formula  symmetry  case  functional  atomic volume [Å3/atom]  measured
monoclinic gadolinium aluminum borate  C2  -  DFT (r2SCAN)  9.1  volume 9.08 Å³/atom (diffraction)
LiHf2Te3  P63/mmc  -  r2SCAN+rVV10  23.7  -
Mg2Ni6B  Fm-3m  -  DFT (r2SCAN)  11.2  -
AcGa$_2$Ru  Cmcm  -  DFT (r2SCAN)  22.3  -
Mn$_2$B (dimanganese boride)  I4/mcm  treated as non-magnetic  DFT (PBE)  8.8  Mn2B (I4/mcm): volume 9.29 Å³/atom (diffraction)
Ga$_3$La$_2$  Cmcm  -  DFT (PBEsol)  24.6  -
Ca3AlP3  Cmce  -  DFT (r2SCAN)  23.4  -
Cs$_2$PbPt$_2$  Immm  -  DFT (PBE)  34.5  -
CsRu$_2$Sc$_4$Te  P4/nmm  -  DFT (PBE)  29.8  -
IrPtSrY$_2$  Pmmn  -  r2SCAN+rVV10  27.5  -
Hf$_3$Sn$_3$Ti$_2$  P6$_3$/mcm  -  DFT (r2SCAN)  20.4  -
ThO2  Fm-3m  -  DFT (r2SCAN)  14.7  volume 14.63 Å³/atom (diffraction)
CGaMn$_3$  Pm$\bar{3}$m  -  DFT (r2SCAN)  12.6  volume 11.83 Å³/atom (diffraction)
vacancy-ordered double perovskite potassium hexachloropalladate(IV)  -  -  r2SCAN+rVV10  24.8  volume 24.86 Å³/atom (diffraction)
BaCaPt  F$\bar{4}$3m  -  DFT (PBE)  33.9  -
F$_7$HfLu  P4$_2$mc  -  DFT (r2SCAN)  15.2  -
Cs$_2$ZrO$_3$ (cesium zirconate)  Cmcm  -  DFT (r2SCAN)  21.8  -
B$_2$O$_6$PbTe  R$\bar{3}$  -  r2SCAN+rVV10  12.8  -
MgAl2Te4  R-3m  -  vdW-DF3-opt2  31.0  -
As$_2$Be$_2$I$_2$Si  P$\bar{4}$m2  -  HSE06+D3  22.8  -
CrB-type CoTh  -  -  DFT (PBE)  20.7  volume 21.16 Å³/atom (diffraction)
DyFeNiSi$_2$  I$\bar{4}$m2  -  DFT (PBEsol)  14.3  -
AmO (americium monoxide)  P6$_3$mc  -  DFT (r2SCAN)  20.0  -
GeO$_2$Sn  P2$_1$  -  vdW-DF3-opt2  17.6  -
Al7N5  P3m1  -  DFT (r2SCAN)  11.9  -
orthorhombic palladium monogermanide  -  -  DFT (r2SCAN)  16.1  volume 15.75 Å³/atom (diffraction)
β-zirconium nitride chloride  -  -  HSE06+D3  16.6  volume 17.29 Å³/atom (diffraction)
TiAs2O7  C2  -  DFT (r2SCAN)  12.7  TiAs2O7 (C2/c): volume 12.46 Å³/atom (298 K, diffraction)
Cs8Sb2O9  P-1  -  DFT (r2SCAN)  26.9  -
SrAl2GeO6  P21  -  DFT (r2SCAN)  18.2  -
La$_4$Sn  I4/m  -  r2SCAN+rVV10  32.3  -
CuSe$_2$Y  C2/m  -  DFT (r2SCAN)  23.2  -